{"compound": "NbTaAl", "space_group": "Imma, no. 74", "method": "PET-OMat-S (machine-learned potential)", "volume [Å³ per atom]": 17.8}
{"compound": "ZnCd2Al3Bi3Se3", "space_group": "Cm, no. 8", "method": "r²SCAN", "volume [Å³ per atom]": 29.4}
{"compound": "rhombohedral Sb", "system": "(11-20) biaxial strain, ε = -1%", "measured": "unstrained Sb (R-3m): volume = 30.14 Å³/atom (diffraction)", "method": "DFT-LDA", "volume [Å³ per atom]": 29.3}
{"compound": "TiSn3SSe7", "space_group": "P3m1, no. 156", "method": "r²SCAN+D3(BJ)", "mean electron mass [electron masses]": 0.75}
{"compound": "LiLuS2", "space_group": "R-3m, no. 166", "method": "DFT-LDA", "remark": "doubtful: it includes the strain energy of another functional's geometry", "energy of formation [eV per atom]": -1.97}
{"compound": "In3PO7", "space_group": "R3m, no. 160", "method": "r²SCAN", "volume [Å³ per atom]": 13.9}
{"compound": "Ba3SnS4", "space_group": "Pmm2, no. 25", "method": "HSE", "energy of formation [eV per atom]": -1.82}
{"compound": "YTiWIr2", "space_group": "I-4m2", "method": "r²SCAN", "volume [Å³ per atom]": 19.3}
{"compound": "FeGa", "space_group": "Pm-3m, no. 221", "method": "DFT-LDA", "elastic constant C12 [GPa]": 181.1, "elastic constant C44 [GPa]": 146.1, "largest spin moment on one atom [μB]": 0.639, "Poisson's ratio (Hill average)": 0.302, "longitudinal speed of sound in a polycrystal [km/s]": 6.183, "transverse speed of sound in a polycrystal [km/s]": 3.296}
{"compound": "TaRuAs", "space_group": "F-43m, no. 216", "method": "DFT-LDA", "mean electron mass [electron masses]": 0.29}
{"compound": "SrIrCd2", "space_group": "Cm", "method": "MACE-MPA-0 (machine-learned potential)", "volume [Å³ per atom]": 26.2}
{"compound": "Ti3Mo2Cu", "space_group": "P4/mmm, no. 123", "method": "r²SCAN", "lattice constant a [Å]": 3.179, "lattice constant c [Å]": 9.097, "density [g/cm³]": 7.206, "mean distance to the nearest neighbour [Å]": 2.685}